compound  space group  case  method  remark  result  observed
Ni1 Pt3 Se8  R-3m  gold-for-platinum substitution, 1 out of 12  rVV10  -  substitution energy 1.5 eV  -
BaMgPt2Ga2  C2/m  -  vdW-DF-C09  -  density of states within about 0.4 eV of the Fermi level 0.442 states/eV per atom  -
Cd2 Ga6 Hf3 Hg1  C2/m  -  DFT-PBEsol  -  density of states within about 0.4 eV of the Fermi level 0.324 states/eV per atom; energy of mixing from HfHgGa2 and HfCdGa2 in the P4/mmm structure -0.224 meV/atom  -
Sb3 Se1 Zr5  P6₃/mcm  neutral antimony vacancy, 36-atom supercell  DFT-PBEsol  -  density of states within about 0.4 eV of the Fermi level 0.619 states/eV per atom  -
ordered Hf₀.₅Zr₁.₅VN₃  P-1  -  DFT (r2SCAN)  -  lattice constant a 3.156 Å; lattice constant b 5.427 Å; lattice constant c 8.251 Å  -
C3NH5Br  P-1  sheet, 2 layers  HISS  -  theoretical smallest direct gap 5.417 eV; hole mass (harmonic mean over directions) 5.563 m_e  -
Pb3 S4 Se1 Sn2  I4mm  (110) surface plane, d_slab = 11.7 Å  DFT (LDA)  doubtful: it includes the strain energy of another functional's geometry  surface energy 0.3 J/m²  -
Ag4 Al3  I4/mmm  (001) surface plane, d_slab = 13.9 Å  r2SCAN+D4  -  density of states within about 0.2 eV of the Fermi level 0.450 states/eV per atom  -
Mg2GaAl3O8  R3m  P substituting for O (next to 3 Al and 1 Mg), 1 in 32  DFT-PBEsol  -  substitution energy 8.7 eV  -
FePt3  I4/mmm  neutral Fe-on-Pt antisite (site 1 of 2), 32-atom cell  DFT (r2SCAN)  -  mean outward shift of the defect site's first shell of neighbours -0.038 Å; largest shift of a host atom 0.061 Å  -
HfGeO₄ (hafnium germanate)  C2/c  rhodium-for-germanium substitution, 1 out of 4  DFT (r2SCAN)  -  lattice constant a 7.086 Å; lattice constant b 10.41 Å; lattice constant c 4.966 Å; mean distance from the doped site to its 4 nearest neighbours 1.937 Å; change in volume per atom 1.080 %  -
Ga1 La2 Pt1  P2₁/m  (100) surface plane, d_slab = 11.4 Å  DFT-PBEsol  -  work function 3.3 eV  -
PtCu  Pmc21  (110) surface, 4.5 Å film  hybrid DFT (HSE06)  doubtful  density of states within about 0.2 eV of the Fermi level 0.317 states/eV per atom  -
Nb3Ir  Pm-3n  Si substituting for Ir, 12.5% Si  DFT (r2SCAN)  -  lattice constant a 5.140 Å; mean distance from the doped site to its 12 nearest neighbours 2.836 Å; change in volume per atom -0.434 %  -
tetragonal MnV₂O₄  I4₁/amd  indium-for-manganese substitution, 1 out of 4  DFT-PBEsol  not the ground state  density of states within about 0.4 eV of the Fermi level 0.740 states/eV per atom; spin polarisation near the Fermi level 55.61 %; net spin moment of the cell 29.97 μB; largest spin moment on one atom 3.939 μB  -
Ag1 Bi1 F4  I4₁md  (110) surface plane, d_slab = 10.8 Å  DFT-PBEsol  -  theoretical band gap 2.9 eV  -
Mo1 Nb8 V2  C2/m  (100) surface plane, d_slab = 22.6 Å  hybrid DFT (HSE06)  -  density of states within about 0.2 eV of the Fermi level 1.013 states/eV per atom  -
LaCuOTe  P4/nmm  neutral Te vacancy, 32-atom cell  hybrid DFT (HSE06)  -  theoretical widest gap near the Fermi level 1.700 eV; theoretical gap between filled and empty levels 1.700 eV  undoped LaCuOTe (P4/nmm): band gap = 2.31 eV (293 K, optical absorption edge)
As1 Ba1 Pt2 Sb1  P2₁/m  (010) surface plane, d_slab = 4.6 Å  WC  doubtful  density of states within about 0.2 eV of the Fermi level 0.526 states/eV per atom  -
Mo1 Pt4  I4/mmm  (110) surface plane, d_slab = 3.9 Å  v2-sregTM  -  work function 5.3 eV  -
B2 ruthenium monosilicide  -  indium-for-silicon substitution, 1 out of 16  DFT (LDA)  -  density of states within about 0.4 eV of the Fermi level 0.160 states/eV per atom  -
TaV₂ Laves phase  Fd-3m  magnesium-for-tantalum substitution, 1 out of 8  DFT (r2SCAN)  -  substitution energy 2.2 eV  -
MgCdZn4O6  P3  neutral Cd-on-Zn antisite (site 2 of 2), 36-atom cell, from the pure elements  hybrid DFT (HSE06)  doubtful: it includes the strain energy of another functional's geometry  formation energy 1.5 eV  -
Ga6PSb2As3  P1  -  hybrid DFT (HSE06)  -  mean distance from Sb to its 4 nearest neighbours 2.625 Å  -